Calculations on rock-salt ScN (Fm-3m) with SCAN yield a calculated smallest direct gap of 1.370 eV. In the lab, it shows a smallest direct gap of 2.1 eV (rock-salt).

Calculations on Ge2N2O (Cc) with WC yield a volume of 13.4 Å³/atom. In the lab, Ge2N2O (Cmc21) shows a volume of 13.68 Å³/atom (diffraction).

Calculations on KH2PO3S (Cm) (+2% biaxial strain in the (100) plane) with DFT-PBEsol yield a longest distance from K to its first shell of neighbours of 3.156 Å and a strain normal to the (100) plane of -1.831 %.

With DFT-PBE, we obtain for KNaClI (No. 160) (2 GPa) a calculated smallest direct gap of 3.588 eV.

Calculations on LaH3 (No. 225) with PBEsol+SOC yield a density of states within about 0.2 eV of the Fermi level of 0.034 states/eV per atom.

Calculations on Zr2BiKO6 (No. 25) with optB86b-vdW yield a calculated band gap of 3.27 eV.

Calculations on CSiO4 (No. 216) with DFT-PBE yield an energy of formation of -1.53 eV/atom.

With MACE-MPA-0 (machine-learned potential), we obtain for AlScO3 (No. 161) (4 GPa) a lowest optical phonon at the zone centre (negative if imaginary) of 231.6 cm⁻¹.

Calculations on Cd4S3Te (P3m1) with DFT (r2SCAN) yield a shear modulus (Hill average) of 16.03 GPa, a Young's modulus (Hill average) of 43.79 GPa, an elastic constant C11 of 77.57 GPa, an elastic constant C12 of 45.57 GPa and an elastic constant C13 of 38.98 GPa.

Calculations on SnCdO3 (No. 12) (+2.4% strain applied along the [010] axis) with DFT (r2SCAN) (remark: doubtful) yield a hole mass (harmonic mean over directions) of 2.366 m_e.

Calculations on Cs4NiAs2Cl12 (R-3m) with SevenNet-0 (machine-learned potential) yield a bulk modulus of 10 GPa.

Calculations on MoTi (No. 221) with EAM (force field) yield a volume of 16.4 Å³/atom.

Calculations on fluorite-type CoSi2 (No. 225) with GFN1-xTB (tight binding) yield a volume of 13.7 Å³/atom. As measured, it has a volume of 12.87 Å³/atom (diffraction).

With PBE+D3(BJ), we obtain for Al4TeSe2S (P3m1) a volume of 25.2 Å³/atom.

Calculations on Zn2NiFe2Y (No. 191) with DFT-PBE yield a net moment of 0.78 μB/atom.

Calculations on Sn2CdAu (No. 187) (+1.2% strain applied along the [11-20] axis) with optB88-vdW yield a density of states within about 0.2 eV of the Fermi level of 0.470 states/eV per atom.